{"compound": "Mg4 Se2 Te3 Zn1", "space_group": "#12", "method": "PET-OMat-S (machine-learned potential)", "formation energy [eV per atom]": -0.81}
{"compound": "Ba2 O6 Sn1 Ti1", "space_group": "#225", "method": "SCAN+rVV10", "volume [Å³ per atom]": 13.3}
{"compound": "Ag2 Cd1 Ge1 Te4", "space_group": "#121", "method": "HSEsol", "calculated bandgap energy [eV]": 0.43}
{"compound": "T′-La4Ni3O8", "system": "at 6 GPa", "method": "r²SCAN", "volume [Å³ per atom]": 13.0, "measured": "La4Ni3O8 (I4/mmm) at ambient pressure: volume 13.72 Å³/atom (diffraction)"}
{"compound": "Pb4 S1 Se3", "space_group": "#123", "method": "HSEsol", "calculated bandgap energy [eV]": 0.60}
{"compound": "Fe1 Li1 S2", "space_group": "#122", "method": "AK13", "directional harmonic mean hole mass ⟨1/m_h*⟩⁻¹ [m₀]": 1.570, "maximum spin magnetic moment on a single atom [Bohr magnetons]": 3.619}
{"compound": "B1 Cl5 Ge1 H3 N1 Si1", "space_group": "#11", "system": "at 1 GPa", "method": "DD-PBE0", "calculated bandgap energy [eV]": 7.78}
{"compound": "Y4Hf3", "space_group": "I4/mmm", "system": "+2% biaxial strain in the (001) plane", "method": "optB88-vdW", "remark": "doubtful: the average over energy may be far from the value at the Fermi level itself, and can even change the other way", "near-Fermi-level density of states (DOS, window half-width ≈ 0.2 eV) [states/eV per atom]": 1.702}
{"compound": "6R-TaSe2", "system": "+0.5% uniaxial strain along [11-20]", "method": "r2SCAN+D3(BJ)", "near-Fermi-level density of states (DOS, window half-width ≈ 0.2 eV) [states/eV per atom]": 0.601, "elastic strain energy [meV per atom]": 0.258, "uniaxial stress σ (positive in tension) [GPa]": 0.731}
{"compound": "C1 Fe2", "space_group": "#140", "system": "at 8 GPa", "method": "PBEsol", "ΔV/V_0 [%]": -2.764}
{"compound": "F6 Na2 Ti1", "space_group": "#162", "method": "PET-MAD-S 1.6+D3(BJ) (machine-learned potential)", "stiffness matrix element C44 [GPa]": 42.45, "Poisson's ratio from the Hill-averaged bulk and shear moduli": 0.282, "polycrystalline longitudinal elastic wave velocity v_l [km/s]": 5.411, "transverse acoustic velocity v_T in polycrystalline form [km/s]": 2.981, "Debye characteristic temperature from elastic data [K]": 426.4}
{"compound": "Co2 Ge1 Si1", "space_group": "#4", "method": "r²SCAN", "calculated bandgap energy [eV]": 0.00}
{"compound": "Ca1 Cu2 Sn2", "space_group": "#63", "method": "SevenNet-0 (machine-learned potential)", "lowest zone-center optical phonon frequency (negative if imaginary) [1/cm]": -40.23}
{"compound": "C12O12Ru4S4", "space_group": "I-43m", "method": "LDA", "volume [Å³ per atom]": 14.7}
{"compound": "Hf2 W1", "space_group": "#12", "method": "PET-OMat-S (machine-learned potential)", "lowest zone-center optical phonon frequency (negative if imaginary) [1/cm]": 74.83}
{"compound": "C4 Mo1 V3", "space_group": "#139", "method": "PBEsol", "volume [Å³ per atom]": 9.1}
{"compound": "Al1 In4 N1 Sb4", "space_group": "#160", "method": "PBEsol", "formation energy [eV per atom]": 0.06}
{"compound": "Ni3 Pt2 Rh1", "space_group": "#156", "method": "HISS", "near-Fermi-level density of states (DOS, window half-width ≈ 0.2 eV) [states/eV per atom]": 0.285, "DOS spin polarization near E_F [%]": -26.06, "maximum spin magnetic moment on a single atom [Bohr magnetons]": 1.387}
{"compound": "Al2 Au5 Ca2", "space_group": "#123", "system": "+1% biaxial strain in the (100) plane, other dimensions held", "method": "SevenNet-l3i5 (machine-learned potential)", "elastic strain energy [meV per atom]": 1.515, "direction-averaged in-plane stress σ_ip (positive for tension) [GPa]": 1.108}
{"compound": "Bi1 La4 Sb1 Se2", "space_group": "#10", "method": "PBEsol", "bulk modulus B_0 [GPa]": 65}
{"compound": "TaNbAs2", "space_group": "Imm2", "system": "+2.4% biaxial strain in the (001) plane", "method": "PET-OMat-S (machine-learned potential)", "remark": "without LO-TO splitting", "highest-frequency Γ mode without LO–TO splitting [1/cm]": 254}
{"compound": "Co1 Cu1 Sn1", "space_group": "#107", "system": "at 8 GPa", "method": "r²SCAN", "volume [Å³ per atom]": 13.6}
{"compound": "Al1 Ga2 N3", "space_group": "#156", "system": "+2% biaxial strain in the (0001) plane, other dimensions held", "method": "evGW0@r2SCAN", "calculated bandgap energy [eV]": 3.92, "measured": "Al1 Ga2 N3 (alloy, P63mc): band gap 4.09 eV (film, photoluminescence peak)"}
{"compound": "V", "space_group": "Im-3m", "system": "+2% biaxial strain in the (111) plane", "method": "MACE-MPA-0 (machine-learned potential)", "volume [Å³ per atom]": 13.3, "measured": "unstrained V (Im-3m): volume 13.94 Å³/atom (diffraction)"}